Simulation summary

We ran DFT (PBE) on WC-type NbN and found that its volumetric mass density is 8.123 g/cm³, its mean nearest-neighbour distance is 2.235 Å, its a is 2.960 Å, its length of lattice vector c is 2.881 Å and its ⟨d⟩ from the Nb site to its 6 NNs is 2.235 Å. Experiment gives NbN (P-6m2) a = 2.95 Å (WC type, Nb-rich limit of homogeneity range). Experiment gives NbN (hexagonal) a density of 8.43 g/cm³.

When trigonal ordered ZrS0.5Se1.5 [P3m1, trigonal] is calculated with PBE+D3(BJ) (remark: without LO-TO splitting), the maximum zone-center phonon frequency (no LO-TO splitting) is 311 cm⁻¹.

We ran DFT (PBEsol) on tetragonal HfTi2NbN4 [P4mm, tetragonal] and found that its computed bandgap energy is 0.00 eV.

When cubic Cs2RbInF6 [Fm-3m, cubic] (-4.5% uniaxial strain parallel to [111]) is calculated with PBE+D3(BJ), the electron effective mass m* is 0.51 m0.

We ran DFT (PBE) on rhombohedral Cd5Zn2SSe6 [R3m, rhombohedral] (biaxial ε_∥ = +3%, (10-10) plane) and found that its electron effective mass m* is 0.08 m0.

When rhombohedral Li8HfO6 [R-3, rhombohedral] (biaxial ε_∥ = +3%, (0001) plane) is calculated with DFT (PBEsol), the strain energy E_s is 9.592 meV/atom and the average in-plane normal stress (+ tensile, − compressive) is 5.609 GPa.

We ran CHGNet 0.3.0 (machine-learned potential) on Cr [Im-3m] and found that its V/N is 11.7 Å3/atom. When it is measured, the volume is 11.99 Å³/atom (diffraction).

We ran DFT (r2SCAN) on L12-ordered Cu3Ag (biaxial ε_∥ = -1%, (001) plane) and found that its V/N is 12.9 Å3/atom.

When NaTiAs [P4/nmm] is calculated with DFT (r2SCAN) (remark: without LO-TO splitting), the maximum zone-center phonon frequency (no LO-TO splitting) is 301 cm⁻¹.

We ran DFT (PBEsol) on rhombohedral ScBi2GaO6 [R-3, rhombohedral] and found that its V/N is 12.6 Å3/atom.

When rhombohedral Si5CGe4 [R3m, rhombohedral] (+1% uniaxial strain parallel to [0001]) is calculated with MACE-MPA-0 (machine-learned potential), the strain energy E_s is 0.765 meV/atom and the uniaxial normal stress (compression negative) is 1.245 GPa.

We ran PW91 on monoclinic Pd3NiGeSi3 [Pm, monoclinic] and found that its density of states within about 0.2 eV of the Fermi energy is 0.300 states/eV per atom.

We ran LAK on rhombohedral InNbS4 [R-3m, rhombohedral] (P = 10 GPa) (remark: doubtful) and found that its density of states within about 0.2 eV of the Fermi energy is 0.439 states/eV per atom.

When rhombohedral InBP2 [R3m, rhombohedral] (biaxial ε_∥ = -2.4%, (0001) plane) is calculated with DFT (PBE), the V/N is 17.9 Å3/atom.

When B20 RuGe [P213, cubic] (biaxial ε_∥ = +1%, (111) plane) is calculated with SevenNet-0 (machine-learned potential), the V/N is 14.8 Å3/atom.

We ran DFT (PBE) on monoclinic LiBiHf2O6 [C2/m, monoclinic] and found that its shortest Hf–neighbor distance in the first coordination shell is 1.889 Å and its maximum first-shell bond length around hafnium is 2.098 Å.